PbSi2CGe2 (Imm2) by DFT (LDA) => mean density of states in a window of roughly ±0.2 eV centred on EF 0.031 states/eV per atom, G_VRH 64.70 GPa, Young's modulus E in the Hill approximation 157.2 GPa, Poisson's ratio (Hill) 0.215, vL (polycrystal) 5.378 km/s, transverse acoustic velocity vT in polycrystalline form 3.241 km/s
MoWO6, isolated sheet, -1.5% biaxial strain in its plane by LAK (remark: doubtful) => IP 8.13 eV
Cu2CeGe2 (I4/mmm) by DFT-PBE => volume per atom 17.7 Å³ per atom
AgCuAu2Na12O8 (Amm2), -2% biaxial strain in the (001) plane by DFT-PBE => energy relative to the unstrained structure 4.251 meV per atom, average in-plane stress (σxx + σyy)/2 (tensile > 0) -1.940 GPa
NbCrC2 (R-3m) by SevenNet-0 (machine-learned potential) => second-order elastic constant C44 116.5 GPa, Poisson's ratio (Hill) 0.338, vL (polycrystal) 7.263 km/s, transverse acoustic velocity vT in polycrystalline form 3.594 km/s, elastic Debye temperature θD 556.9 K
Co2SiO4 (Fd-3m), spins alternating (001) planes by DFT-PBEsol (remark: doubtful: it includes the strain energy of another functional's geometry) => energy relative to the ferromagnetically initialized state 182.7 meV per Co atom
In5GaN6 (Amm2) by DFT-PBEsol => mean density of states in a window of roughly ±0.4 eV centred on EF 0.169 states/eV per atom
TaCo6Ge6 (P6/mmm), +1% uniaxial strain along [1-100] by MACE-MPA-0 (machine-learned potential) => energy relative to the unstrained structure 0.891 meV per atom, uniaxial tensile stress (negative in compression) 2.181 GPa
BiSb3Se6, isolated sheet, +0.75% biaxial strain in its plane by SevenNet-0 (machine-learned potential) => energy relative to the unstrained structure 0.506 meV per atom, mean in-plane 2D stress (positive = tensile) 0.361 N/m
SnSi5C2Ge4 (Cm), +0.8% uniaxial strain along [100] by PET-MAD-S 1.6 (machine-learned potential) => volume per atom 18.2 Å³ per atom
ZnGeTi2O6 (R3), -2% biaxial strain in the (0001) plane by DFT-r2SCAN => reciprocal of the direction-averaged inverse hole effective mass 3.182 mₑ, energy relative to the unstrained structure 5.762 meV per atom, average in-plane stress (σxx + σyy)/2 (tensile > 0) -4.292 GPa
MnP-type nickel germanide by RPBE+SOC => calculated band gap 0.00 eV
cubic perovskite PTO by DFT-PBEsol => calculated minimum vertical band gap 1.623 eV
tungsten disulfide (P63/mmc), +1.5% uniaxial strain along [1-100] by GFN1-xTB (tight binding) => volume per atom 17.2 Å³ per atom [measured: unstrained WS2 (P63/mmc): volume = 17.68 Å³/atom (diffraction)]
Cs2SnI6 (Fm-3m), +2% uniaxial strain along [111], other dimensions held by PET-OMat-S (machine-learned potential) => energy relative to the unstrained structure 0.532 meV per atom, uniaxial tensile stress (negative in compression) 0.198 GPa
GeSi2 (C2/m), +1.2% uniaxial strain along [100] by DFT-PBEsol => calculated minimum vertical band gap 0.958 eV